Cd2SeTe (P3m1), +1.6% equibiaxial strain in (0001); PBEsol (remark: without LO-TO splitting); highest-frequency Γ mode without LO–TO splitting: 174 cm⁻¹
AuAlSe2 (P63/mmc); PBE (remark: without LO-TO splitting); highest-frequency Γ mode without LO–TO splitting: 372 cm⁻¹
Al5P2As2Sb (I-4m2); GFN1-xTB (tight binding) (remark: without LO-TO splitting); highest-frequency Γ mode without LO–TO splitting: 409 cm⁻¹
CdZn3S4 (P3m1), ε_[0001] = +1.6%, uniaxial; PBE (remark: without LO-TO splitting); highest-frequency Γ mode without LO–TO splitting: 319 cm⁻¹
TaNb4C5 (R-3m); PET-OMAD-S (machine-learned potential) (remark: without LO-TO splitting); highest-frequency Γ mode without LO–TO splitting: 668 cm⁻¹
Sr2PbMnO6 (P-3m1); CHGNet 0.3.0 (machine-learned potential) (remark: not the ground state; without LO-TO splitting); highest-frequency Γ mode without LO–TO splitting: 578 cm⁻¹
ZrNbCN (P4/mmm); vdW-DF-cx (remark: without LO-TO splitting); highest-frequency Γ mode without LO–TO splitting: 599 cm⁻¹
rock-salt lithium bromide (Fm-3m); PET-OMat-S (machine-learned potential) (remark: without LO-TO splitting); highest-frequency Γ mode without LO–TO splitting: 144 cm⁻¹ [lab value: LiBr (Fm-3m): highest zone-centre phonon = 170 cm⁻¹ (film, far-infrared transmission)]
beta-PbO2 (P42/mnm), +0.8% uniaxial strain along [110]; PET-OMat-S (machine-learned potential) (remark: without LO-TO splitting); highest-frequency Γ mode without LO–TO splitting: 566 cm⁻¹ [lab value: unstrained PbO2 (P42/mnm): highest zone-centre phonon = 653 cm⁻¹ (Raman)]
cadmium carbonate (R-3c), lattice fixed to that of MgCO3; PBE (remark: without LO-TO splitting); highest-frequency Γ mode without LO–TO splitting: 1537 cm⁻¹
gamma-CuTi-type ZrAg, -0.5% equibiaxial strain in (100); r²SCAN (remark: without LO-TO splitting); highest-frequency Γ mode without LO–TO splitting: 213 cm⁻¹
B2 nickel monoaluminide, lattice fixed to that of NiGa; PBE (remark: doubtful: differences from other cells or methods may come from unequal k-meshes, smearings or other settings; without LO-TO splitting); highest-frequency Γ mode without LO–TO splitting: 275 cm⁻¹
Y2GaAlO6 (P-6m2); PBEsol (remark: without LO-TO splitting); highest-frequency Γ mode without LO–TO splitting: 810 cm⁻¹
Ba6TiSiO10 (I-42m); MACE-MPA-0 (machine-learned potential) (remark: without LO-TO splitting); highest-frequency Γ mode without LO–TO splitting: 836 cm⁻¹
WPdGe (P-62m); PBE (remark: without LO-TO splitting); highest-frequency Γ mode without LO–TO splitting: 290 cm⁻¹
CuPt-ordered Ga2PAs, ε_[11-20] = +1%, uniaxial; MACE-MPA-0+D3(BJ) (machine-learned potential) (remark: without LO-TO splitting); highest-frequency Γ mode without LO–TO splitting: 347 cm⁻¹